zinc mercury selenide ZnHg4Se5 in I-4m2, cell parameters taken from CdHg4Se5; WC; computed band gap 0.00 eV
rubidium barium cadmium oxide Rb2BaCd2O4 in C2/m, cell parameters taken from Cs2BaCd2O4; r2SCAN (remark: without LO-TO splitting); highest optical phonon frequency at Γ 470 1/cm
NaCu3SSe in P3m1; PBEsol; ΔHf -0.33 eV/atom
TaAu intermetallic in P4/nmm; TM; electronic density of states near the Fermi level (within about 0.2 eV) 1.007 states/eV per atom; mean Fermi velocity ⟨vF⟩ 2.897 10⁵ m/s
wurtzite indium antimonide in P6_3mc, +3.6% [1-100]/[0001] shear strain; HSE06 (remark: doubtful: the gap is so narrow that the bands may be crossed or inverted); computed band gap 0.12 eV [measured: unstrained InSb (ZnS type, F-43m): band gap 0.17 eV (298 K)]
rubidium lithium tin chloride RbLiSnCl6 in P312, biaxial ε∥ = +1.6%, (0001) plane; HSE06; average volume per atom 31.2 Å³/atom
Rh4NiIrAl6 intermetallic in I4/mmm; HSE06 (remark: without LO-TO splitting); highest optical phonon frequency at Γ 396 1/cm
Na3Sr3AsSb2 in P-62m; PET-OMat-S (machine-learned potential) (remark: without LO-TO splitting); highest optical phonon frequency at Γ 194 1/cm
VW intermetallic in Pm-3m; PET-OMAD-S (machine-learned potential); average volume per atom 14.2 Å³/atom
AgInGeTe2S2 in C2; HSE06 (remark: doubtful: it includes the strain energy of another functional's geometry); mixing energy relative to AgInGeS4 and AgInGeTe4 in the I-4 structure 18.43 meV atom⁻¹
TiNiAl2 intermetallic in Cmcm, cell parameters taken from ScNiAl2; PBEsol; resistivity ρ at 300 K 72.3 μΩ-cm
ScAlO2Cl2 in Pmm2; r2SCAN+D3(BJ)+SOC; computed band gap 4.57 eV
francium ruthenium fluoride FrRuF6 in R-3m; HSE06; computed band gap 3.83 eV
NaGeCl3 in R3c, (0001) in-plane biaxial strain of +2.25%, no out-of-plane cell relaxation; r2SCAN; lowest zone-centre optic mode frequency (negative when imaginary) 37.23 1/cm; average ε∞ 2.578; polarization-averaged long-wavelength refractive index 1.606; refractive index difference ne − no -0.039
AlGeO3 in P-31m, at 10 GPa; evGW0@PBEsol; computed smallest direct gap 7.005 eV
HfTeHBr in R3m; MACE-MPA-0+D3(BJ) (machine-learned potential); incompressibility 51 GPa
gallium aluminum nitride GaAlN2 in P4/mmm, biaxial ε∥ = +1%, (100) plane; PBEsol+D3(BJ); computed smallest direct gap 2.204 eV
LiGaSn2O6 in R3; PBEsol; directional harmonic mean hole mass ⟨1/mh*⟩⁻¹ 1.825 mₑ; Voigt–Reuss–Hill shear modulus 82.67 GPa; Young's modulus (Voigt–Reuss–Hill average) 208.3 GPa; C11 271.7 GPa; C12 105.0 GPa
CaIn2Te4 in Cccm; HSE06; computed smallest direct gap 1.897 eV
rubidium azide in R-3m; PET-OMAD-S (machine-learned potential); ΔHf -0.24 eV/atom [measured: RbN3 (I4/mcm): formation enthalpy -0.2929 kJ/mol (thermochemical measurement)]
scandium indium gallium nitride Sc3In2GaN6 in P3m1; PBEsol; ΔHf -0.93 eV/atom
PbCO2Cl in C2/m; r2SCAN (remark: without LO-TO splitting); highest optical phonon frequency at Γ 1650 1/cm
magnesium mercury zinc telluride Mg4HgZnTe6 in P3m1; PBEsol; incompressibility 39 GPa
ScPdAg intermetallic in Cmcm, +1.5% [010]/[100] shear strain; r2SCAN (remark: without LO-TO splitting); highest optical phonon frequency at Γ 240 1/cm
MgZn4S3Te2 in Imm2; PET-OMat-S+D3(BJ) (machine-learned potential); incompressibility 59 GPa
tantalum molybdenum vanadium sulfide Ta2MoVS8 in Pmm2; LDA; magnetic moment 0.05 μ_B/atom
zincblende magnesium selenide in F-43m, (001) in-plane biaxial strain of +2.4%, no out-of-plane cell relaxation; r2SCAN; computed smallest direct gap 3.074 eV [measured: unstrained MgSe (zinc blende, F-43m): band gap 4.05 eV (300 K)]
potassium sodium hydride K2Na3H5 in C2/m; PBEsol+D3; CBM effective mass 0.55 mₑ
Na2CaGeCl6 in R3, at 1 GPa; LDA; average volume per atom 23.2 Å³/atom
lanthanum lutetium phosphide LaLuP2 in P4/mmm; PBEsol (remark: doubtful); ρph(300 K) in the ab plane 74.85 μΩ-cm; c-axis resistivity due to electron-phonon scattering at 300 K 44.72 μΩ-cm; electron-phonon coupling strength λ 0.128; electronic MFP λe (T = 300 K) 16.42 nm
Cd2SiS4 in I-42m, +1% [100] uniaxial strain; HSE06; computed smallest direct gap 3.616 eV
PdNi2AgIn2 intermetallic in Cmmm; HSE06; lowest zone-centre optic mode frequency (negative when imaginary) 26.64 1/cm